[r2SCAN] Ge2BiInTe5 in Cm (remark: without LO-TO splitting): top optical phonon = 176 cm-1
[PET-MAD-S 1.6 (machine-learned potential)] tin(IV) sulfide (SnS2) in Pbca (remark: without LO-TO splitting): top optical phonon = 359 cm-1; vs experimental value: SnS2 (P-3m1): highest zone-centre phonon 339 cm⁻¹ (single crystal, room-temperature far-infrared reflectivity)